Formula, Symmetry, Case, Functional, Remark, Result, observed
tetragonal TiTaW2, No. 123, -, PBEsol, -, volume 16.1 Å³ per atom, -
hexagonal ScAuGe, No. 186, "(0001) biaxial strain, ε = +0.5%", PBEsol, doubtful, resistivity at 300 K 57.3 μΩ cm, "unstrained ScAuGe (P63mc): resistivity 60 μΩ cm (polycrystal, 300 K)"
tetragonal Al2AsSb, No. 115, "ε_[001] = +2.4%, uniaxial", PBEsol, -, volume 26.2 Å³ per atom, -
α-germanium monotelluride, -, -, PBE, -, volume 29.2 Å³ per atom, GeTe (Fm-3m): volume 27.27 Å³/atom (diffraction)
hcp elemental silver, -, -, PBE, doubtful, mean Fermi velocity 13.39 10⁵ m/s, -
orthorhombic Hf3SnO8, No. 71, -, PBEsol, -, density 8.776 g/cm³; mean distance to the nearest neighbour 2.071 Å; lattice constant a 6.404 Å; lattice constant b 6.779 Å; lattice constant c 6.818 Å; mean distance from Sn to its 6 nearest neighbours 2.079 Å, -
CdO, Fm-3m, at 2 GPa, BLYP, -, volume 14.0 Å³ per atom, CdO (Fm-3m) at ambient pressure: volume 12.94 Å³/atom (diffraction)
tetragonal Al3PAs2, No. 119, -, r2SCAN+D3(BJ), -, computed band gap 1.81 eV, -